Computed values

HSEsol run on Na2VI3F (Immm) finished: volume = 27.8 Å³/atom
GGA-PBEsol run on Ag2GaInO4 (P-3m1) finished: volume = 13.3 Å³/atom
r²SCAN+D3(BJ) run on InGaBi2S2 (Cm) finished: volume = 28.6 Å³/atom
optB86b-vdW run on cubic antiperovskite Ca3AuN finished: volume = 21.9 Å³/atom; vs experiment: volume 22.42 Å³/atom (diffraction)